Calculated properties

Compound	Symmetry	Case	Method	Remark	ΔHf [eV/atom]	experiment
tetragonal ordered PdAl₀.₅Ga₀.₅	P4/mmm, No. 123	1 + 1 superlattice	rev-vdW-DF2	-	-0.70	-
tetragonal Ni₂ZrGe₂	I4/mmm, No. 139	-	SevenNet-l3i5 (machine-learned potential)	-	-0.57	-
Ni2MnFe	P4/mmm	1 + 1 superlattice	DFT-PBEsol	not the ground state	0.01	-
monoclinic Cu₄AuAg	C2/m, No. 12	2 + 2 superlattice	BLYP	doubtful: it includes the strain energy of another functional's geometry	0.08	-
Pd2AgHg	P4/mmm	-	SOGGA11	-	-0.16	-
hexagonal divanadium nitride	-	-	r2SCAN+rVV10	-	-1.14	formation enthalpy -264.5 kJ/mol, or -0.9138 eV/atom (298 K)
FeNiZn4CdAg	Pmmm	1 + 1 superlattice	DFT-PBEsol	-	0.04	-
rhombohedral Co₂Ru₃Os₃Sc₄	R-3m, No. 166	2 + 2 superlattice	DFT-r2SCAN	-	-0.39	-
orthorhombic AlPd	Pnma, No. 62	-	DFT-PBEsol	doubtful: it relaxed to a cell whose proportions differ from the given one's by over 8%	-0.81	AlPd (phase not stated): formation enthalpy -180 kJ/mol
tetragonal GaNi₂SrSi	P4/nmm, No. 129	-	SevenNet-0 (machine-learned potential)	-	-0.51	-
tetragonal Co₂PdMoGe₂	P4mm, No. 99	-	PET-OMat-S (machine-learned potential)	-	-0.15	-
trigonal barium disilicide	-	-	MS-B86bl	doubtful: it includes the strain energy of another functional's geometry	-0.33	BaSi2 (Pnma): formation enthalpy -140 kJ/mol (powder, Knudsen effusion vapour pressures)
Zn2Sn2PBi2Sb	P1	-	DFT-PBEsol	-	0.02	-
rhombohedral GaHf₂B	R3m, No. 160	-	DFT-HSE06	-	-0.47	-
hexagonal CuTlO₂	P6₃/mmc, No. 194	-	DFT-PBEsol	-	-0.61	-
La2MnRh2	Immm	-	PET-OMat-S (machine-learned potential)	-	-0.49	-
trigonal MnCuNaTeSe	P3m1, No. 156	3 + 3 superlattice	DFT-PBEsol	-	-0.39	-
RuWCo2	Pmm2	1 + 1 superlattice	RPA@PBEsol	doubtful: it includes the strain energy of another functional's geometry	0.07	-
orthorhombic RhCoTiSi	Cmmm, No. 65	2 + 2 superlattice	DFT-PBEsol	-	-0.79	-
tetragonal Al₂Ga₆SrBa	P4mm, No. 99	1 + 1 superlattice	DFT-PBEsol	-	-0.40	-
tetragonal Ir₂LaAsSi	I4mm, No. 107	-	DFT-PBEsol	-	-0.91	-
ZrCu2Ag3	Imm2	-	DFT-PBEsol	-	-0.02	-
hexagonal CuZr₂P₂	P6₃/mmc, No. 194	-	SCAN+rVV10	doubtful: it includes the strain energy of another functional's geometry	-1.16	-
Ti6HfAl	P-3m1	2 + 2 superlattice	PET-OMAD-S (machine-learned potential)	-	-0.11	-